DFT results

With r2SCAN, we obtain for triclinic K4IrO5 in P-1, no. 2 a calculated minimum direct band gap of 1.09 eV.
With r2SCAN, we obtain for 9R-BaGeO3 a calculated E_gap of 2.54 eV.
With r2SCAN, we obtain for tetragonal Cs2KSrF5 in I4mm, no. 107 a mean atomic volume of 27.4 Å³ per atom.
With r²SCAN+U, we obtain for tetragonal NiPd2F6 in P42/mnm, no. 136 a mean atomic volume of 13.1 Å³ per atom.
Calculations on NiHfTa2O8 in Cmm2 with PBE yield a mass density of 8.45 g/cm^3, an energy relative to competing phases of 50 meV atom⁻¹ and a cohesive energy of 6.98 eV atom⁻¹.
With r²SCAN linear response, we obtain for BaFe2OS2 in Pmmn a spin-wave bandwidth (linear response) of 126 meV, a linear-response Curie–Weiss temperature ΘCW of -894 K, a magnon velocity vm calculated by the linear-response method of 45.5 km/s and a T_N^MFA (linear response) of 847 K.
Calculations on Cs2KFeF6 in P4/mmm with r²SCAN+U yield a formation enthalpy of -2.87 eV atom⁻¹.
Experiment gives Cs3MnBr5 (I4/mcm) a volume of 39.83 Å³/atom (diffraction). Calculations on tetragonal Cs3MnBr5 in I4/mcm, no. 140 with r²SCAN+rVV10 yield a mean atomic volume of 38.4 Å³ per atom.
Experiment gives Co3O4 (Fd-3m) a formation enthalpy of -891 kJ/mol. With r²SCAN+U+rVV10, we obtain for orthorhombic Co3O4 in Cmmm, no. 65 a formation enthalpy of -1.12 eV atom⁻¹.
Calculations on orthorhombic Lu7Pt4Ge6 in Fmmm, no. 69 with r2SCAN yield a magnetic moment of 0.00 μ_B/atom.
In the lab, AgYTe2 (trigonal, CuScS2 type, P3m1) shows a density of 6.6 g/cm³ (X-ray). With r²SCAN+D3, we obtain for AgYTe2 in R3m a mass density of 5.93 g/cm^3 and an energy relative to competing phases of 24 meV atom⁻¹.
Calculations on orthorhombic Cs2AlF7 in Cmmm, no. 65 with r2SCAN yield a formation enthalpy of -2.83 eV atom⁻¹.